Simulation summary

Zr₃O (space group R3̄c) | r2SCAN | plasma energy ħω_p: 2.1 eV | rms electron speed at E_F: 0.31 ×10⁶ m/s | density of states at the Fermi level for both spins: 0.32 per eV per atom | electron-phonon coupling strength: 0.22 | transport EPC parameter: 0.23 | phonon energy at which the cumulative transport electron-phonon coupling reaches half its total: 19 meV
CrB-type VB (space group Cmcm) | r2SCAN | plasma energy ħω_p: 4.2 eV | rms electron speed at E_F: 0.45 ×10⁶ m/s | density of states at the Fermi level for both spins: 0.29 per eV per atom | electron-phonon coupling strength: 0.20 | transport EPC parameter: 0.20 | phonon energy at which the cumulative transport electron-phonon coupling reaches half its total: 40 meV
Sc₃P₂Te (space group P6₃/mmc) | PBEsol + SOC | plasma energy ħω_p: 3.1 eV | rms electron speed at E_F: 0.53 ×10⁶ m/s | Allen–Dynes logarithmically averaged phonon energy: 26 meV | Allen–Dynes root-mean-square phonon frequency ω_2: 30 meV | Eliashberg function moment 2∫ω α²F(ω) dω: 120 meV² | energy below which phonons contribute 50% of the EPC constant λ: 27 meV
blue gold (In₂Au) | r2SCAN | plasma energy ħω_p: 7.5 eV | rms electron speed at E_F: 1.25 ×10⁶ m/s | density of states at the Fermi level for both spins: 0.33 per eV per atom | electron-phonon coupling strength: 0.41 | transport EPC parameter: 0.38 | phonon energy at which the cumulative transport electron-phonon coupling reaches half its total: 9.1 meV
CaLaSn2 (space group Amm2) | PBEsol + SOC | plasma energy ħω_p: 2.5 eV | rms electron speed at E_F: 0.31 ×10⁶ m/s | density of states at the Fermi level for both spins: 0.74 per eV per atom | electron-phonon coupling strength: 0.37 | transport EPC parameter: 0.39 | phonon energy at which the cumulative transport electron-phonon coupling reaches half its total: 12 meV
CaNi2As2 (space group I4/mmm) | r2SCAN | plasma energy ħω_p: 4.9 eV | rms electron speed at E_F: 0.58 ×10⁶ m/s | density of states at the Fermi level for both spins: 0.44 per eV per atom | electron-phonon coupling strength: 0.53 | transport EPC parameter: 0.55 | phonon energy at which the cumulative transport electron-phonon coupling reaches half its total: 8.7 meV; vs experiment: plasma energy 4.34 eV (single crystal, in the basal plane, 300 K, ab-plane reflectance)
Zn₂NiBa (space group Cmcm) | r2SCAN | ħω_p,a: 5.0 eV | plasma frequency along the b axis: 2.8 eV | c-axis plasma frequency: 4.3 eV
Co2Pt3 (space group I4/mmm) | PBEsol | spin-resolved plasma frequency (majority channel): 5.3 eV | majority-spin electronic density of states N_↑(E_F): 0.19 per eV per atom | majority-spin electron–phonon coupling constant λ: 0.13 | transport e-ph coupling strength of majority-spin electrons: 0.12 | ħω_p (minority spin): 4.1 eV | minority-spin density of states at the Fermi level: 0.70 per eV per atom
Ni₂LaSi (space group R3̄m) | r2SCAN | plasma energy ħω_p: 5.0 eV | rms electron speed at E_F: 0.56 ×10⁶ m/s | density of states at the Fermi level for both spins: 0.53 per eV per atom | electron-phonon coupling strength: 0.36 | transport EPC parameter: 0.35 | phonon energy at which the cumulative transport electron-phonon coupling reaches half its total: 16 meV
GdCo2B2 (space group I4/mmm) | PBEsol | spin-resolved plasma frequency (majority channel): 3.2 eV | majority-spin electronic density of states N_↑(E_F): 0.17 per eV per atom | majority-spin electron–phonon coupling constant λ: 0.25 | transport e-ph coupling strength of majority-spin electrons: 0.26 | ħω_p (minority spin): 2.7 eV | minority-spin density of states at the Fermi level: 0.16 per eV per atom
Au₂PtMg₃ (space group P4/mmm) | PBEsol + SOC | ħω_p,a: 7.4 eV | c-axis plasma frequency: 6.6 eV
NiLa₂Sb₄ (space group P4̄m2) | PBEsol + SOC | ħω_p,a: 4.0 eV | c-axis plasma frequency: 1.3 eV